Calculated properties

crystal; space group; system; theory; remark; theoretical direct band gap [eV]; measured
epsilon-iron monosilicide; P213; -3% [001] uniaxial strain, lateral dimensions fixed; HSEsol; doubtful: the step to a band edge, which was taken from another method's bands, may not hold here; 1.282; unstrained FeSi (cubic FeSi (B20), P213): smallest direct gap 0.07 eV (single crystal, 7 K, spectroscopic ellipsometry)